Computed values

crystal	symmetry	case	method	remark	result	observed
gamma-TiCu	#129	-	PBEsol	-	average DOS within approximately ±0.2 eV of the Fermi level 0.626 states/eV per atom; average v_F 3.788 10⁵ m/s	-
Zr5CuSn3	P63/mcm	neutral Sn vacancy, 36-atom cell	PBE	-	mean radial shift ⟨Δr⟩ of the defect's first neighbours (negative if inward) -0.070 Å; maximum change in position of a host atom 0.230 Å	-
In2Al2P3As	#8	neutral In vacancy defect (site 2 of 2), +0.5% biaxial strain in the (001) plane of the ordered structure, 48-atom supercell, referenced to the pure elements	r2SCAN	-	formation enthalpy 4.6 eV	-
wurtzite SiGe	P63mc	-	MACE-MPA-0 (machine-learned potential)	-	ΔH_f 0.0 eV/atom	-
WMoS4	Pmmn	sheet, 1 layer	r2SCAN+rVV10	-	EA 4.1 eV	-
Hf2V2GeSi	#99	substitutional Zr on the vanadium site, 1 in every 8 substituted	PBE	-	average DOS within approximately ±0.4 eV of the Fermi level 0.487 states/eV per atom	-
SnSSe	#156	ultrathin sheet, 4 monolayers	LDA	doubtful	EA 5.8 eV	-
cubic TiC	-	-	MACE-MPA-0 (machine-learned potential)	-	atomic volume 10 Å3/atom	volume 10.13 Å³/atom (diffraction)
α-quartz GeO2(0001) surface	-	5.8 Å slab	rigid-ion Morse (force field)	-	surface formation energy 2.3 J/m2	-
Cu3Bi2	#164	ultrathin sheet, 3 monolayers	PBE+D3(BJ)	doubtful	average DOS within approximately ±0.2 eV of the Fermi level 0.414 states/eV per atom	-
InTeI	#14	ultrathin sheet, 2 monolayers	PBE+D3(BJ)	-	electron effective mass 2.48 mₑ	-
rock-salt ScN(001) surface	#225	6.8 Å slab	PBEsol	-	ionization energy 3.6 eV	-
tetragonal BiOCl	P4/nmm	sheet, 1 layer	LDA	-	EA 5.0 eV	-
TaVO5	#11	substitutional N on the O site (site 2 of 5), 10% N substitution	HSE06	-	calculated HOMO-LUMO energy gap ΔE_HL 0.000 eV; net spin magnetic moment per cell 0.997 μB; largest local spin magnetic moment μ_spin 0.524 μB	-
K	#229	-	PBE+D3(BJ)	-	average DOS within approximately ±0.4 eV of the Fermi level 0.784 states/eV per atom	-
rock-salt HfC	Fm-3m	(001) surface, 9.3 Å film	rVV10	-	workfunction 4.2 eV	HfC (Fm-3m): work function 3.4 eV
TiWAl4	Amm2	(010) surface, 5.8 Å film	PET-OMat-S (machine-learned potential)	-	surface formation energy 1.7 J/m2	-
MgCaO2	#166	neutral Mg vacancy defect, simulation box of 28 atoms	PBEsol	-	net spin magnetic moment per cell 1.972 μB; largest local spin magnetic moment μ_spin 0.224 μB	-
In2AsBi	P4mm	sheet, 1 layer	rev-vdW-DF2	-	cleavage energy 0.7 J/m2	-
HfZr2CN2	Immm	-	PBE	-	average DOS within approximately ±0.2 eV of the Fermi level 0.272 states/eV per atom	-
AlIn3Sb2Bi2	#42	-	PBE+D3(BJ)	-	atomic volume 28 Å3/atom	-
ZrTiSi2(100) surface	#31	7.5 Å slab	LDA	doubtful: it includes the strain energy of another functional's geometry	surface formation energy 2.2 J/m2	-
Nb6CN2	P-31m	-	PBEsol	doubtful: it includes the strain energy of another functional's geometry	ΔH_f -1.0 eV/atom	-
Ta3NbV2N6	#143	-	PBE	-	average DOS within approximately ±0.4 eV of the Fermi level 0.198 states/eV per atom; energy of mixing ΔE_mix (reference states: TaNbN2 and TaVN2, both in space group P31m) 1.778 meV atom⁻¹	-
TaWGeSi3	Amm2	(010) surface, 4.6 Å film	PET-OMat-S (machine-learned potential)	-	surface formation energy 1.7 J/m2	-
WMoO4	Cm	-	PET-OMat-S+D3(BJ) (machine-learned potential)	-	bulk elastic modulus 103 GPa	-
α-Bi2Se3	-	-	PBEsol+D3(BJ)	-	electron effective mass 0.12 mₑ	electron mass 0.15 m_e (trigonal, density-of-states)
HfZrTi2O8	#82	-	PBE	-	calculated band gap 3.2 eV	-
B2 YIr	Pm-3m	(110) surface, 14.3 Å film	PBEsol	doubtful	average DOS within approximately ±0.2 eV of the Fermi level 0.573 states/eV per atom	-
InGa2AlSb4	#8	-	LDA	doubtful: it includes the strain energy of another functional's geometry	ΔH_f -0.1 eV/atom	-
defect chalcopyrite ZnGa2Se4	#82	-	r2SCAN	-	mean clamped-ion dielectric constant 6.748; directionally averaged long-wavelength refractive index 2.598	-
V2MnGaO6	#146	-	PBEsol	doubtful: the cell and its end members may not have kept one structure	energy of mixing ΔE_mix (reference states: VMnO3 and VGaO3, both in space group R32) -5.863 meV atom⁻¹	-